InGaP2 (Pmn21), (100) surface, 6.0 Å film by DFT (LDA) => E_vac − E_CBM 4.7 eV
LiF (Fm-3m) by PBE0@PBE => calculated widest band gap in the vicinity of the Fermi level 12.30 eV, calculated ε(lowest unoccupied) − ε(highest occupied) 12.30 eV; vs expt.: band gap 13.6 eV (direct)
TiMoS3Te (P3m1), neutral S vacancy (site 1 of 3), 24-atom cell by DFT-r2SCAN => average DOS within approximately ±0.4 eV of the Fermi level 0.260 states/eV per atom, maximum atom-resolved spin moment 0.000 μ_B
HfZrTi2O8 (hafnium zirconium titanium oxide) (Cm, #8), Pd_{Ti} (6-fold site), x_Pd = 16.7% by DFT-r2SCAN => a 12.70 angstrom, lattice parameter b 3.887 angstrom, unit-cell parameter c 6.778 angstrom, doped-site bond distance d_avg, averaged over the 6 nearest neighbours 2.008 angstrom, atomic volume change ΔΩ/Ω_0 0.561 %
Sn (0001) surface (P6_3/mmc, #194), d_slab = 15.4 Å, hydrogen termination by DFT-PBE => calculated band gap 0.0 eV; vs expt.: bulk Sn (Fd-3m): band gap 0 eV (at an unstated temperature)
WMoSi4 (tungsten molybdenum silicide) (Cmmm, #65), (100) surface plane, 9.1 Å thick film by DFT-r2SCAN => workfunction 4.2 eV
GeSe2 (Fdd2), (010) surface, 9.7 Å film by DFT (LDA) => γ_surf 0.4 J/m2
Cd2SSe (Pmn21), neutral S-on-Se antisite, 32-atom cell by DFT (LDA) => average outward displacement of the defect's nearest neighbors -0.088 angstrom, maximum atomic displacement in the host lattice 0.090 angstrom
lithium niobate-type ZnGeO3 (11-20) surface, 7.5 Å thick film by DFT-PBEsol => mean nearest-neighbour (NN) spacing 1.840 angstrom, distance between the top and bottom atomic planes of the slab 7.159 angstrom, minimum interatomic distance 1.728 angstrom
Ga5PAs4 (11-20) surface (R3m, #160), 4.0 Å thick film by DFT-PBE => mean nearest-neighbour (NN) spacing 2.397 angstrom, distance between the top and bottom atomic planes of the slab 2.582 angstrom, minimum interatomic distance 2.311 angstrom
LiSbSn2O6 (R3, #146), In_{Sn} (site 1 of 2), 1 of 6 replaced by DFT-PBE => a 5.584 angstrom, unit-cell parameter c 14.32 angstrom, doped-site bond distance d_avg, averaged over the 6 nearest neighbours 2.231 angstrom, atomic volume change ΔΩ/Ω_0 -0.629 %
ZrSiS (100) surface (P4/nmm, #129), 12.4 Å thick film by PET-OMAD-S (machine-learned potential) => γ_surf 1.7 J/m2
CaBi2 intermetallic (Cmcm, #63), (001) surface plane, 9.0 Å thick film by revPBE+D3(BJ) => γ_surf 0.9 J/m2
WC-type MoN (P-6m2), (11-20) surface, 8.6 Å film by DFT-PBEsol (remark: doubtful: it includes the strain energy of another functional's geometry) => γ_surf 2.2 J/m2
CdI2 (cadmium iodide), Al_{Cd} in a sheet, 25% Al-doped, at an in-plane biaxial strain of +2.25% by DFT-PBEsol => out-of-plane distance between the outermost atoms 3.316 angstrom, doped-site bond distance d_avg, averaged over the 6 nearest neighbours 2.974 angstrom, per-atom area change ΔA/A_0 0.000 %
Ti2NbVSi8 (titanium niobium vanadium silicide) (Pmm2, #25), Ge_{Si} (site 1 of 8), x_Ge = 12.5% by DFT-PBE => average DOS within approximately ±0.4 eV of the Fermi level 0.460 states/eV per atom
Hf4Nb2C3N3 (Pm, #6) by DFT-PBE => mean atomic volume 12 Å3/atom
La2Bi intermetallic (I4/mmm, #139), Hf_{La} (5-fold site), 1 of 20 replaced by DFT-PBE => average DOS within approximately ±0.4 eV of the Fermi level 1.162 states/eV per atom
HfTi2VO8 (hafnium titanium vanadium oxide) (Cmmm, #65), neutral Vac_{O} (next to 1 Hf, 1 Ti and 1 V), 24 atoms/cell by DFT-r2SCAN (remark: doubtful: the average over energy may be far from the value at the Fermi level itself, and can even change the other way) => average DOS within approximately ±0.4 eV of the Fermi level 0.156 states/eV per atom
GeSi2C2Sn (Cm, #8) by SevenNet-0 (machine-learned potential) (remark: doubtful: it relaxed to a cell whose proportions differ from the given one's by over 8%) => lowest zone-center optical phonon frequency (negative if imaginary) 103.5 cm-1
CaCd2As2 (calcium cadmium arsenide) (P-3m1, #164), (11-20) surface plane, 8.7 Å thick film by DFT-PBEsol => γ_surf 0.7 J/m2
Mg2SnSiN4 (100) surface (I-4, #82), 4.7 Å thick film by DFT-PBE => ionization energy 4.4 eV
In3P2Sb (100) surface (I-4m2, #119), 8.6 Å thick film by DFT (LDA) (remark: doubtful: it includes the strain energy of another functional's geometry) => γ_surf 0.6 J/m2
Na5LiC6 (sodium lithium carbide) (Imm2, #44), (010) surface plane, 6.1 Å thick film by r2SCAN+D3(BJ)-ATM => E_vac − E_CBM 0.9 eV